DFT-r2SCAN gives Br substituting for Te in rock-salt GaTe (Fm-3m) (1 in 27) a unit cell dimension a of 5.877 Å, a ⟨d_NN⟩ (dopant site, 6-fold coordination) of 3.069 Å and a ΔV_atom/V_atom of 0.486 %.
DFT-PBEsol gives P1 Si3 Te4 Y8 (R-3m) a unit cell dimension a of 8.291 Å and a unit-cell parameter c of 20.92 Å.
DFT-r2SCAN predicts that hafnium incorporated on the titanium sublattice (HfTi) (next to 2 Ir and 6 Ru) in Ir1 Ru5 Ti6 (Immm) (1-in-12 replacement) has a unit cell dimension a of 4.363 Å, a lattice parameter b of 6.172 Å, a unit-cell parameter c of 13.08 Å, a ⟨d_NN⟩ (dopant site, 8-fold coordination) of 2.706 Å and a ΔV_atom/V_atom of 1.515 %.
DFT-r2SCAN gives Rb4PtAs2 (R-3m) a unit cell dimension a of 5.870 Å and a unit-cell parameter c of 28.22 Å.
DFT-r2SCAN predicts that Nb substituting for Al in V3Al (Pm-3n) (1 in 8) has a unit cell dimension a of 4.793 Å, a ⟨d_NN⟩ (dopant site, 12-fold coordination) of 2.717 Å and a ΔV_atom/V_atom of 0.684 %.
DFT-PBEsol gives Fe1 Se2 Tl1 (C2/m) (remark: not the ground state; doubtful) a unit cell dimension a of 11.65 Å, a lattice parameter b of 5.193 Å, a unit-cell parameter c of 6.857 Å, a calculated density of 7.579 g/cm3, a mean nearest-neighbour distance of 2.443 Å and a conventional unit cell angle β of 117.9 deg. When Fe1 Se2 Tl1 (C2/m) is measured, a = 11.973, b = 5.49, c = 7.111 Å (X-ray diffraction, on the paper's own axes).
DFT-r2SCAN predicts that ZrCo2Al (Fm-3m) has a unit cell dimension a of 6.044 Å. In experiments on it, a = 6.078 Å.
DFT-r2SCAN predicts that zirconium incorporated on the calcium sublattice (ZrCa) in Ba1 Ca2 Pt1 Sr1 (P2/m) (1-in-12 replacement) has a unit cell dimension a of 5.696 Å, a lattice parameter b of 5.790 Å, a unit-cell parameter c of 6.025 Å, a ⟨d_NN⟩ (dopant site, 2-fold coordination) of 2.639 Å and a ΔV_atom/V_atom of -1.553 %.
r2SCAN+D3(BJ) predicts that Nb1 Te8 V3 (R-3m) has a unit cell dimension a of 7.328 Å, a unit-cell parameter c of 20.70 Å, a calculated density of 6.553 g/cm3, a mean nearest-neighbour distance of 2.727 Å and a mean layer spacing of 6.901 Å.
DFT-HSE06 predicts that antimony incorporated on the tellurium sublattice (SbTe) in Ba6 S5 Te1 (C2/m) (1-in-4 replacement) has a unit cell dimension a of 8.010 Å, a lattice parameter b of 13.87 Å, a unit-cell parameter c of 7.959 Å, a ⟨d_NN⟩ (dopant site, 6-fold coordination) of 3.418 Å and a ΔV_atom/V_atom of 0.158 %.
DFT-r2SCAN gives yttrium incorporated on the niobium sublattice (YNb) in B-Nb2O5 (C2/c) (Y doping level: 12.5%) a unit cell dimension a of 12.93 Å, a lattice parameter b of 4.947 Å, a unit-cell parameter c of 5.711 Å, a ⟨d_NN⟩ (dopant site, 6-fold coordination) of 2.237 Å and a ΔV_atom/V_atom of 3.978 %.
DFT-HSE06 predicts that Sr1 Te2 (Pnma) has a unit cell dimension a of 8.069 Å, a lattice parameter b of 4.414 Å and a unit-cell parameter c of 11.20 Å.